Simulation summary

## Bi2B9S9 [No. 2], spin polarisation off
r2SCAN+rVV10 results
modulus of elasticity in shear: 26.7 GPa
Young modulus: 66.1 GPa

## LiCuFeAlO4 [No. 156]
r2SCAN+U results
bulk modulus: 151 GPa

## FeSi3P5 [No. 1]
r2SCAN+rVV10 results
calculated bandgap: 0.5 eV

## RuNbO5 [No. 14]
r2SCAN+rVV10 results
D_calc: 5.79 g/cm^3
decomposition energy (negative if stable): 28 meV/atom
cohesive energy: 5.93 eV/atom

## Ru3V2O10 [No. 136], double counting: fixed, bands: pbesol, kelvin: 600
PBEsol+DMFT at 600 K with a fixed double counting, paramagnetic results
DMFT bandgap E_g in the PM phase: 0.0 eV
DFT+DMFT mass enhancement factor: 1.70
DMFT electronic specific heat coefficient per formula unit: 35.9 mJ/(mol K²)
largest long-time local moment (z component, paramagnetic DMFT): 0.92 μ_B
largest DMFT instantaneous on-site magnetic moment (z component): 1.76 μ_B

## SrAgNbO4 [Cmme]
r2SCAN results
volume: 15 A^3/atom

## beta-CdUO4, spin polarisation off
r2SCAN results
volume: 14 A^3/atom
lab value: CdUO4 (Cmmm): volume 14.09 Å³/atom (diffraction)

## MgCrP [No. 166]
r2SCAN results
modulus of elasticity in shear: 32 GPa
Young modulus: 84 GPa

## Cs3FeI5 [No. 140]
r2SCAN+U+rVV10 results
bulk modulus: 12 GPa

## SrNbVO6 [C2]
r2SCAN results
calculated bandgap: 2.7 eV

## MgAu3Al5 [No. 44]
r2SCAN results
E_form: -0.5 eV/atom

## CuFeO(AsO4) [No. 15]
HSE06 results
calculated direct gap E_g^dir: 3.39 eV
calculated electronic band gap E_g with SOC included: 3.36 eV

## Fe3Co3Ga2 [No. 47]
r2SCAN results
modulus of elasticity in shear: 84 GPa
Young modulus: 218 GPa

## LiAlCr4S8 [F-43m], (310) surface
r2SCAN results
remark: may be polar
γ_surf: 0.8 J/m2

## Co2PtCu2 [Pmma]
r2SCAN+DMFT at 600 K with a fixed double counting, paramagnetic results
DMFT bandgap E_g in the PM phase: 0.0 eV
largest DMFT instantaneous on-site magnetic moment (z component): 1.61 μ_B
largest long-time local moment (z component, paramagnetic DMFT): 0.83 μ_B

## AlTi2N3 [No. 194]
r2SCAN results
E_form: -1.6 eV/atom

## Ni2Pd9AgTe2 [No. 123]
r2SCAN results
E_form: -0.1 eV/atom

## Zn5N3 [No. 164]
r2SCAN results
D_calc: 5.82 g/cm^3
decomposition energy (negative if stable): 22 meV/atom

## Fe3Co2Si3 [No. 122]
r2SCAN results
modulus of elasticity in shear: 115 GPa
Young modulus: 299 GPa

## Ga2TeF4 [Pc]
r2SCAN+rVV10 results
calculated bandgap: 0.3 eV

## Fe6Pd [No. 129]
r2SCAN results
largest local moment: 3.13 μ_B
μ_0M_s: 2.28 T
magnitude of the spin polarisation P at the Fermi energy: 65 %
energetic preference for ferromagnetism over the lowest-lying alternative ordering: 4 meV per magnetic atom

## NiSc3O6 [No. 73]
r2SCAN+U results
D_calc: 4.23 g/cm^3
decomposition energy (negative if stable): 77 meV/atom

## Ca2Fe2TaN5 [No. 113]
r2SCAN results
calculated bandgap: 0.2 eV

## Al3NTe3 [No. 164]
r2SCAN+rVV10 results
E_form: -0.5 eV/atom